Calculated properties

Q: What does GFN1-xTB (tight binding) give for O$_5$Ti$_4$ [I4/m, No. 87] (under biaxial strain of +1% in the (100) plane)?
A: The atomic volume is 10.0 Å³ per atom.

Q: What does revTPSS give for LaOScSe$_2$ [P4/nmm, No. 129]?
A: The atomic volume is 22.2 Å³ per atom.

Q: What does DFT-r2SCAN give for disilver selenide (Ag$_2$Se) [Cmcm, No. 63]?
A: The atomic volume is 22.9 Å³ per atom.
Measurements on Ag2Se (P212121) find a volume of 19.86 Å³/atom (290 K, diffraction).

Q: What does GFN1-xTB (tight binding) give for CGe$_7$ [Pm, No. 6]?
A: The atomic volume is 21.3 Å³ per atom.